First-principles data

LaPtAl3 in I4mm, on the lattice of SrPtAl3 | r2SCAN meta-GGA | avg. NN distance rNN 2.648 Å | mean bond length between the La site and its 16 nearest neighbours 3.415 Å
ordered LiMg0.5Cd0.5 in Fm-3m, no. 225 | DFT (PBEsol) | heat of formation -0.2 eV per atom
MgScCu in Cmcm, no. 63 | HSE06 hybrid DFT (remark: doubtful: it includes the strain energy of another functional's geometry) | heat of formation -0.2 eV per atom
LiMn2IO6 in R3, no. 146 | HSE06 hybrid DFT | mean atomic volume 12 A^3/atom
SrFe2PAs in I4mm, no. 107 | PET-OMAD-S (machine-learned potential) | mean atomic volume 17 A^3/atom
MnSi2 in I4/mcm | HSE06 hybrid DFT | heat of formation 0.3 eV per atom
Cu2SiS3 in Imm2, no. 44, biaxial ε∥ = -0.75%, (010) plane | HSE06 hybrid DFT | theoretical smallest valence-to-conduction band gap at the same k-point 1.293 eV | E(ε) − E(0) 0.956 meV atom⁻¹ | average of the two in-plane principal stresses (tension taken as positive) -1.154 GPa [measured: unstrained Cu2SiS3 (Cc): band gap = 2.56 eV (powder)]
tetragonal BaO2 in I4/mmm, no. 139, biaxial ε∥ = -1.5%, (110) plane | PET-OMat-S (machine-learned potential) | E(ε) − E(0) 3.216 meV atom⁻¹ | average of the two in-plane principal stresses (tension taken as positive) -2.155 GPa
Mg2CdTe2Se in Cmc21, no. 36 | PET-OMAD-S (machine-learned potential) | bulk modulus 39 GPa
Cs2AcLaSe2S2 in P2/m, no. 10 | HSE06 hybrid DFT | D_calc 4.939 g/cm³ | avg. NN distance rNN 3.142 Å | a 7.762 Å | cell length b 4.474 Å | c 8.647 Å | β (conventional cell) 107.1 degrees
AgNa2LaI6 in R3, no. 146 | SevenNet-l3i5+D3(BJ) (machine-learned potential) | bulk modulus 21 GPa
MoAl in Cm, no. 8, constrained to the VAl lattice | r²SCAN+rVV10 | electronic DOS in a window of about ±0.2 eV centered on the Fermi energy 0.622 states/eV per atom
ordered BeZn1.5Cd0.5SeTe2 in C2, no. 5, [100] axis strained uniaxially by +1% | PET-OMat-S (machine-learned potential) | mean atomic volume 26 A^3/atom
rock-salt CdO, biaxial ε∥ = +1.2%, (001) plane | MS-B86bl | electronic DOS in a window of about ±0.2 eV centered on the Fermi energy 0.200 states/eV per atom | Fermi velocity averaged over the Fermi surface 2.138 10⁵ m/s | E(ε) − E(0) 1.922 meV atom⁻¹ | average of the two in-plane principal stresses (tension taken as positive) 2.018 GPa
V3MoSi2 in Cmmm, on the lattice of Ti3MoSi2 | r²SCAN+SOC | electronic DOS in a window of about ±0.2 eV centered on the Fermi energy 0.896 states/eV per atom
KMgBi in P4/nmm, no. 129 | HSE06 hybrid DFT | Γ-point frequency of the computational cell's topmost phonon branch 252.6 cm-1
CsCl-type NiMn, [110] axis strained uniaxially by +0.8% | PET-OMat-S (machine-learned potential) | minimum optical phonon frequency ω_min at the Γ point (imaginary modes negative) 239.7 cm-1
Ga6ScAlO12 in R-3, no. 148 | HSE06+BSE | index of refraction n at a wavelength of 589 nm accounting for electron-hole attraction 2.070
MgZnIn in F-43m, no. 216 | PET-OMat-S (machine-learned potential) | minimum optical phonon frequency ω_min at the Γ point (imaginary modes negative) 135.6 cm-1
TiRuCu in I4mm | r²SCAN+SOC | electronic DOS in a window of about ±0.2 eV centered on the Fermi energy 0.840 states/eV per atom | Fermi velocity averaged over the Fermi surface 2.547 10⁵ m/s
FrScSe2 in P63/mmc, no. 194 | r2SCAN meta-GGA | mean atomic volume 30 A^3/atom
ordered In0.8Ga0.2As in Imm2, no. 44, uniaxial ε_[100] = -3%, ε⊥ = 0 | DFT (PBEsol) | E(ε) − E(0) 8.042 meV atom⁻¹ | uniaxial stress (tension positive) -3.253 GPa
ordered LiAl0.5Ga0.5I4 in C2, no. 5, [001] axis strained uniaxially by +0.75% | DFT (PBEsol) | theoretical smallest valence-to-conduction band gap at the same k-point 2.666 eV
LuOsSi3 in I4mm, no. 107 | r2SCAN meta-GGA | theoretical bandgap 0.0 eV
ZnSnSSe in Cm, no. 8 | DFT (PBEsol) | polycrystalline shear wave velocity 1.068 km s⁻¹ | Debye temperature ΘD from the average sound velocity 120.2 K
K2AlGaTe4 in I-42m | DFT-LDA | elastic constant C13 11.42 GPa | elastic constant C33 70.23 GPa | elastic constant C44 15.18 GPa | VRH Poisson's ratio 0.237 | vL (polycrystal) 3.131 km s⁻¹ | polycrystalline shear wave velocity 1.837 km s⁻¹
ordered TaAs1.5P0.5 in P1, no. 1 | MACE-MPA-0 (machine-learned potential) | mean atomic volume 18 A^3/atom
Ga3VO7 in R3m, no. 160, biaxial ε∥ = +1%, (11-20) plane | HSE06 hybrid DFT | theoretical bandgap 5.0 eV
Ti4Co3Cu in Pmmm, no. 47 | vdW-DF2 | electronic DOS in a window of about ±0.2 eV centered on the Fermi energy 0.996 states/eV per atom | spin polarization near EF 34.87 % | largest local spin magnetic moment μ_spin 0.826 μB
Y2MnNi3Ge4 in C222, no. 21 | r2SCAN meta-GGA (remark: doubtful: a missing or small moment may come from starting with too little spin, or none) | bulk modulus 131 GPa
Ti2PdIn in P4/mmm, no. 123 | HSE06 hybrid DFT | theoretical bandgap 0.0 eV
SrMgTl2Cl6 in R-3 | HSE06 hybrid DFT | elastic constant C33 32.81 GPa | elastic constant C44 9.56 GPa | VRH Poisson's ratio 0.340 | vL (polycrystal) 2.946 km s⁻¹ | polycrystalline shear wave velocity 1.451 km s⁻¹ | Debye temperature ΘD from the average sound velocity 157.1 K